Computed values

Task: estimate the r²SCAN+rVV10 result for Hf2NbPd9 (P4/mmm).
Answer: DOS near E<sub>F</sub> (about ±0.4 eV) 0.713 states/eV per atom

Task: estimate the r2SCAN result for the neutral Al self-interstitial (Al<sub>i</sub>) in Sr<sub>2</sub>In<sub>2</sub>Al (No. 12) (30-atom cell).
Answer: maximum host-atom displacement 0.618 Å

Task: estimate the r²SCAN+D3(BJ)-ATM result for Sn at the As position (Sn<sub>As</sub>) (4-fold site) in Ba<sub>3</sub>PAs (No. 65) (1 in 6).
Answer: total spin moment m<sub>s</sub> of the cell 1 μB and largest atomic spin magnetic moment 0.451 μB

Q: What does vdW-DF-cx give for the (010) surface of Bi2InO4F (C2/m) (8.5 Å film)?
A: The calculated band gap E<sub>g</sub> is 1.7 eV.

Task: estimate the SevenNet-0+D3(BJ) (machine-learned potential) result for RbLiRhF6 (P312).
Answer: G<sub>VRH</sub> 10.95 GPa, Young's modulus (Voigt–Reuss–Hill average) 29.17 GPa, elastic stiffness c11 44.10 GPa, elastic stiffness c12 24.36 GPa, elastic stiffness c13 20.00 GPa and elastic stiffness c33 43.18 GPa

Task: estimate the PBEsol result for a neutral La vacancy in La2Zn3GaGe4 (P-4m2) (30-atom cell).
Answer: DOS near E<sub>F</sub> (about ±0.4 eV) 0.307 states/eV per atom

Task: estimate the vdW-DF-cx result for Nb<sub>3</sub>Mo<sub>3</sub>CuAl (No. 146).
Answer: DOS near E<sub>F</sub> (about ±0.4 eV) 1.098 states/eV per atom

Task: estimate the r²SCAN+rVV10 result for a nanosheet of TeAsCl (No. 186) (2 layers) (remark: doubtful).
Answer: CBM depth below vacuum 6.8 eV

Task: estimate the HSE06 result for Pd at the Ni position (Pd<sub>Ni</sub>) in L12 trinickel silicide (1 in 24) (remark: doubtful: it includes the strain energy of another functional's geometry).
Answer: ΔE<sub>sub</sub> 0.2 eV

Task: estimate the r2SCAN result for As at the S position (As<sub>S</sub>) (site 2 of 2) in a sheet of ordered MoSSe<sub>0.5</sub>Te<sub>0.5</sub> (8.33% As) (remark: doubtful).
Answer: E<sub>vac</sub> − E<sub>F</sub> 5.2 eV

Q: What does PBEsol+DMFT give for ScMn<sub>3</sub>S<sub>4</sub> (No. 221) (remark: not the ground state)?
A: The largest long-lived d-shell local moment in the paramagnetic state is 4.332 μB and the maximum instantaneous local moment of a d shell is 4.387 μB.

Q: What does r2SCAN give for a La<sub>5</sub>RuSn<sub>2</sub>(010) slab (No. 55) (12.5 Å film)?
A: The DOS near E<sub>F</sub> (about ±0.2 eV) is 0.928 states/eV per atom.

Task: estimate the r2SCAN result for a neutral Ge-on-Zn antisite (Ge<sub>Zn</sub>) (5-fold site) in Sr<sub>2</sub>Zn<sub>3</sub>SnGe<sub>4</sub> (No. 115) (30-atom cell).
Answer: average outward relaxation of the first-neighbor shell around the defect 0.092 Å and maximum host-atom displacement 0.118 Å

Task: estimate the MACE-MPA-0 (machine-learned potential) result for Ag<sub>2</sub>Cu<sub>5</sub> (No. 139) (remark: without LO-TO splitting).
Answer: highest phonon wavenumber at q = 0 (without LO–TO splitting) 221 cm⁻¹

Task: estimate the HSE06 result for a CaPdAuAg(100) slab (No. 119) (4.2 Å film).
Answer: E<sub>vac</sub> − E<sub>F</sub> 3.4 eV

Q: What does r2SCAN give for a neutral C vacancy (V<sub>C</sub>) (site 2 of 3) in ordered Ta<sub>0.2</sub>Nb<sub>0.8</sub>C (No. 166) (40-atom cell, from the pure elements)?
A: The formation enthalpy is 0.5 eV.

Q: What does r2SCAN give for a SrPtGa<sub>3</sub>(100) slab (No. 63) (6.3 Å film)?
A: The DOS near E<sub>F</sub> (about ±0.2 eV) is 0.443 states/eV per atom.

Q: What does r2SCAN give for Mo<sub>7</sub>Cr (No. 166)?
A: The DOS near E<sub>F</sub> (about ±0.4 eV) is 0.670 states/eV per atom.

Q: What does r²SCAN+rVV10 give for a fluorite-type PtSn<sub>2</sub>(311) slab (3.9 Å film)?
A: The calculated band gap E<sub>g</sub> is 0.0 eV.

Task: estimate the WC result for α-tellurium(IV) oxide.
Answer: calculated max. energy gap near E<sub>F</sub> 2.947 eV and calculated HOMO-LUMO gap 2.947 eV
As measured, it has a band gap of 3.58 eV (powder, 295 K, diffuse reflectance).

Q: What does HSE06 give for a Ca<sub>2</sub>HfPbO<sub>6</sub>(010) slab (No. 14) (8.7 Å film)?
A: The calculated minimum vertical band gap is 3.224 eV.

Q: What does LDA give for TiTa<sub>2</sub>NbC<sub>4</sub> (No. 99)?
A: The DOS near E<sub>F</sub> (about ±0.4 eV) is 0.319 states/eV per atom.

Q: What does PBEsol give for a MgHf<sub>2</sub>Ir<sub>3</sub>(101) slab (No. 123) (9.0 Å film)?
A: The DOS near E<sub>F</sub> (about ±0.2 eV) is 0.517 states/eV per atom.

Task: estimate the HSE06 result for a K<sub>2</sub>Na<sub>2</sub>ThO<sub>4</sub>(001) slab (No. 12) (14.2 Å film).
Answer: mean nearest-neighbor separation 2.378 Å, distance between the top and bottom atomic planes of the slab 12.49 Å and shortest nearest-neighbor distance 2.207 Å